AM05 run on B2 CoAl [Pm-3m], +4.5% shear strain between [001] and [110] finished: softest optical mode frequency at q = 0 (negative if unstable) = 314.8 cm-1
SCAN+rVV10 run on ilmenite CoVO3 [R-3] (remark: doubtful: it includes the strain energy of another functional's geometry) finished: formation energy = -2.1 eV atom⁻¹
PET-OMAD-S+D3(BJ) (machine-learned potential) run on CdSe [R3m] finished: volume per atom = 27 Å3/atom [experiment: CdSe (P63mc): volume = 28.05 Å³/atom (diffraction)]
r²SCAN run on ZnSn [Pm-3m] finished: volume per atom = 21 Å3/atom
r²SCAN run on ordered Cs0.5Na0.5MgSb0.25As0.75 [I4mm] finished: ⟨ε∞⟩ = 6.230, static refractive index n(0) averaged over directions = 2.496
r²SCAN run on ZrGeO4 [Cmmm], -1.5% equibiaxial strain in (001) finished: maximum first-shell bond length around zirconium = 2.085 Å, lattice strain Δd/d0 of the (001) planes = 1.070 %
GGA-PBEsol run on Ag2HgGeS4 [I-42m], -3% equibiaxial strain in (001) finished: total energy per atom referenced to zero strain = 7.023 meV per atom, average in-plane stress (tensile positive) = -1.712 GPa
GGA-PBEsol run on Cs2KIrBr6 [Fm-3m] finished: B0 = 18 GPa
GGA-PBEsol run on SnGe2SiO8 [Cmmm] finished: reciprocal of the direction-averaged inverse hole effective mass = 1.388 mₑ, Hill shear modulus = 130.0 GPa, VRH Young's modulus = 327.9 GPa, Poisson's ratio from the Hill-averaged bulk and shear moduli = 0.261, polycrystalline longitudinal sound velocity = 8.175 km/s
GGA-PBEsol run on CaSn5Te6 [C2/m] finished: crystallographic density Dx = 6.175 g/cm3, average nearest-neighbour interatomic distance = 3.146 Å, unit cell dimension a = 7.721 Å, unit-cell parameter b = 13.38 Å, lattice parameter c = 7.726 Å, lattice parameter β (conventional cell) = 109.4 deg
r2SCAN-L run on Ca2AgCuS4 [C2/m] (remark: doubtful: the gap is so narrow that the bands may be crossed or inverted) finished: calculated band gap = 0.1 eV
GGA-PBEsol run on TaTiV2N4 [Pmm2] (remark: without LO-TO splitting) finished: highest Γ-point phonon frequency = 700 cm-1